* C6H18AlCl3N2 in #62, [100] axis strained by +2%, remaining dimensions unchanged: rVV10 (remark: doubtful) harmonic average of the effective mass of holes over crystal directions 3.026 m_e
* Pb3Cd3S2Se4 in P-3m1: GGA-PBEsol compression modulus 65 GPa
* NiRu7 in #187: r2SCAN meta-GGA unit cell dimension a 5.374 Å, lattice constant c 4.234 Å, mass density 12.02 g/cm3, average distance from each atom to its closest neighbor 2.610 Å, smallest first-neighbour distance of ruthenium 2.594 Å, largest Ru–ligand distance in the first coordination shell 2.777 Å
* C14H10N4Se4 in #2, at p = 1 GPa: HSE06+D3(BJ) calculated energy gap 0.00 eV
* Bi4CsK2RbSr4 in #107, (001) plane strained biaxially by -1.6%: GGA-PBEsol calculated energy gap 0.66 eV
* Al4As3Sb in #160, +1% strain applied along the [0001] axis: r2SCAN meta-GGA calculated energy gap 0.89 eV
* NbTaZr in #156, (0001) plane strained biaxially by -3.6%: WC electronic density of states near the Fermi level (within about 0.2 eV) 1.254 states/eV per atom, ⟨vF⟩ 3.186 10⁵ m/s, energy difference ΔE with respect to the unstrained lattice 32.13 meV per atom, average in-plane stress (tensile positive) -7.427 GPa
* C32H30O8S2 in #2, at p = 0.5 GPa: PET-OMAD-S+D3(BJ) (machine-learned potential) cell volume per atom 8.9 Å³/atom; vs observed: C32H30O8S2 (P-1) at ambient pressure: volume = 9.78 Å³/atom (100 K, diffraction)